Calculated properties

double perovskite Ba2CoWO6, at 300 K by r²SCAN+U => lattice thermal conductivity 5.9 W/(m K), isotopically pure lattice thermal conductivity 6.0 W/(m K), lattice thermal conductivity in 100 nm grains 4.3 W/(m K), lattice thermal diffusivity 2.4 mm²/s, isochoric heat capacity 2.51 MJ/(m³ K), heat capacity weighted anharmonic linewidth percent of frequency 1.7
ordered Cd0.5Zn0.5Se [I-42d] by DFT (r2SCAN) (remark: signs depend on the cell's orientation) => second-harmonic coefficient (d14) 27.6 pm/V
Sr3Al4O9 [P-1], electrons by HSE06+SOC => Seebeck coefficient at 300 K (doping 1e+18 per cm³) -385 μV/K, Seebeck coefficient at 300 K (doping 1e+19 per cm³) -196 μV/K, Seebeck coefficient at 300 K (doping 1e+20 per cm³) -59 μV/K
SrYAgS3 [C2/m], holes by r²SCAN+SOC => Seebeck coefficient at 900 K (doping 1e+18 per cm³) 609 μV/K, Seebeck coefficient at 900 K (doping 1e+19 per cm³) 418 μV/K, Seebeck coefficient at 900 K (doping 1e+20 per cm³) 220 μV/K, Seebeck coefficient at 900 K (doping 1e+21 per cm³) 44 μV/K
Lu3IrO7 [P21/m] by DFT (r2SCAN) (remark: has imaginary modes; without LO-TO splitting) => highest zone-center phonon frequency 812 cm⁻¹
BaFe2Al9 [P6/mmm] by DFT (r2SCAN) => highest mode slope 8.3 cm-1/GPa, highest mode Gruneisen parameter 1.43, least Gruneisen parameter of modes from 50 cm-1 1.0, bulk modulus 79 GPa [experiment: bulk modulus = 75 GPa (295 K, synchrotron powder XRD to 7 GPa)]
Mn3OF5 [C2/m], at 600 K by r²SCAN+U => lattice thermal conductivity 2.6 W/(m K), isotopically pure lattice thermal conductivity 2.6 W/(m K), lattice thermal conductivity in 100 nm grains 2.4 W/(m K), lattice thermal diffusivity 0.83 mm²/s, isochoric heat capacity 3.18 MJ/(m³ K), heat capacity weighted anharmonic linewidth percent of frequency 7.1
Ca2CuZn2P3 [P63/mmc], holes by HSE06+SOC => Seebeck coefficient at 900 K (doping 1e+18 per cm³) 403 μV/K, Seebeck coefficient at 900 K (doping 1e+19 per cm³) 389 μV/K, Seebeck coefficient at 900 K (doping 1e+20 per cm³) 199 μV/K